Calculated properties

When Sn$_4$GePb$_3$ (space group Pm) is calculated with PBE, the calculated E$_g$ is 0.00 eV.
When AgO (space group P4$_2$/mmc) (-0.8% (001) biaxial strain) is calculated with r2SCAN, the calculated E$_g$ is 0.00 eV. Experimentally, unstrained AgO (P21/c) has a band gap of 1.1 eV (upper end of a quoted experimental range).
We ran HSE06@PBE on a sheet of Sn2GeCdO4 (on the lattice of Sn2GeZnO4) and found that its calculated E$_g$ is 2.03 eV.
When LuGaO$_3$ (space group P6$_3$/mmc) (under +1.5% shear between [0001] and [11-20]) is calculated with PBE, the calculated E$_g$ is 2.21 eV.
We ran LAK on In2AlP3 (space group P-3m1) (P3m1 order with 33% unlike pairs) and found that its calculated E$_g$ is 0.00 eV.
We ran HSE03 on 2H delafossite AgCoO$_2$ and found that its calculated E$_g$ is 2.49 eV.
When cubic spinel Ge$_3$N$_4$ (-0.75% (001) biaxial strain) is calculated with r²SCAN0, the calculated E$_g$ is 4.41 eV.
We ran PBE0 on CsKMnF$_6$ (space group F-43m) and found that its calculated E$_g$ is 6.24 eV.
When GeSnO$_3$ (space group Amm2) (under 5 GPa pressure) is calculated with HSEsol, the calculated E$_g$ is 2.69 eV.
We ran PBEsol on SnS2 (space group Fd-3m) and found that its calculated E$_g$ is 1.06 eV. When SnS2 (hexagonal, P-3m1) is measured, the band gap is 2.22 eV (300 K).
When LiNbO3-type ZnTiO$_3$ (space group R3c) is calculated with PBE, the calculated E$_g$ is 2.81 eV. Measurements on ZnTiO3 (R-3) find a band gap of 3.1 eV.
We ran HSE06@PBE on H$_2$ZnSO$_5$ (space group P-1) (-3.6% (100) biaxial strain) and found that its calculated E$_g$ is 6.84 eV.
When W$_3$MoS$_4$Te$_4$ (space group P3m1) is calculated with PBE0 (remark: doubtful: the step to a band edge, which was taken from another method's bands, may not hold here), the calculated E$_g$ is 0.92 eV.
We ran LDA on ordered PbSe$_{0.5}$Te$_{0.5}$ (space group P4mm) (uniaxial strain ∥ [001]: +1%, transverse dimensions constant) (remark: doubtful: the k-points may have missed a band edge, or a crossing of bands) and found that its calculated E$_g$ is 0.48 eV. Experimentally, unstrained PbSe0.5Te0.5 (alloy, Fm-3m) has a band gap of 0.3 eV (300 K, optical gap).
When Pb$_6$S$_5$Se (space group P-3m1) (+1.2% (0001) biaxial strain) is calculated with PBE, the calculated E$_g$ is 0.38 eV.
When ordered Mg$_{0.5}$Zn$_{0.5}$Te (space group R3m) (under 0.5 GPa pressure) is calculated with HSE06@PBE, the calculated E$_g$ is 2.24 eV.
When HfSnO$_4$ (space group P-4m2) is calculated with PBEsol, the calculated E$_g$ is 1.87 eV.
We ran GFN1-xTB (tight binding) on HfSi$_2$N$_4$ (space group Pm) (under uniaxial strain of -2% in the [010] direction) and found that its calculated E$_g$ is 1.64 eV.
When ordered Si$_{0.5}$Ge$_{0.5}$ (space group P3m1) is calculated with SCAN, the calculated E$_g$ is 0.61 eV. In experiments on Si0.5Ge0.5 (alloy, amorphous), the optical gap is 1.43 eV (film, hydrogenated a-Si,Ge:H, about 50 at.% Ge, magnetron sputtered, Tauc plot).
We ran PBEsol on PtCdSeTe (space group P4/mmm) and found that its calculated E$_g$ is 0.00 eV.
We ran GW (G0W0@PBE) on ordered Hf$_{0.5}$Ti$_{0.5}$O$_2$ (space group I-4m2) (under uniaxial strain of +2% in the [001] direction) and found that its calculated E$_g$ is 4.10 eV. Experimentally, Hf0.5Ti0.5O2 (orthorhombic, Pbcn) has an optical gap of 3.42 eV (film, annealed, indirect allowed transition, XPS Hf:Ti 0.38:0.62, optical absorption).
We ran PBE0@PBE on FeSi-type OsSi (space group P213) and found that its calculated E$_g$ is 1.64 eV. In the lab, it shows a band gap of 0.34 eV (cubic FeSi type, 300 K).
When ordered In$_{0.25}$Ga$_{0.75}$Se (space group Cm) (under uniaxial strain of +2.25% in the [100] direction) is calculated with PBE+D3(BJ), the calculated E$_g$ is 0.75 eV.
We ran HSEsol on wolframite-type ScNbO$_4$ (biaxially strained by +2% in the (001) plane, cell otherwise fixed) and found that its calculated E$_g$ is 4.89 eV. In experiments on ScNbO4 (P2/c), the optical gap is 4.8 eV (from a fit with excitons, not a Tauc plot, at room temperature, by diffuse reflectance, on a powder).
When B2 CuZr (under uniaxial strain of +1% in the [110] direction) is calculated with r2SCAN, the calculated E$_g$ is 0.00 eV.
We ran HSE06@PBE on Ba2ZrHfO6 (space group Fm-3m) and found that its calculated E$_g$ is 5.18 eV.
We ran PBE on MnRhCd$_2$ (space group Fm-3m) (under 3 GPa pressure) and found that its calculated E$_g$ is 0.00 eV.
When NaLiTa$_2$O$_6$ (space group R32) (under uniaxial strain of +1.5% in the [1-100] direction) is calculated with HSE06@PBE, the calculated E$_g$ is 4.74 eV.
When ordered Ga$_{0.5}$Al$_{0.5}$N (space group P3m1) (+1.5% (11-20) biaxial strain) is calculated with PBEsol, the calculated E$_g$ is 2.56 eV.
We ran GW (G0W0@LDA) on ordered In$_{0.5}$Ga$_{0.5}$P (space group P3m1) (-1.6% (0001) biaxial strain) and found that its calculated E$_g$ is 1.18 eV. In experiments on unstrained In0.5Ga0.5P (alloy, F-43m), the band gap is 1.92 eV (298 K, totally disordered alloy, near 1:1 Ga:In).
We ran r²SCAN+rVV10 on Cu$_2$AlGaS$_4$ (space group I-4) and found that its calculated E$_g$ is 1.61 eV.
When Ca$_3$CdO$_4$ (space group Cmmm) (uniaxial strain ∥ [100]: -1.5%, transverse dimensions constant) is calculated with HSE06@PBE, the calculated E$_g$ is 4.33 eV.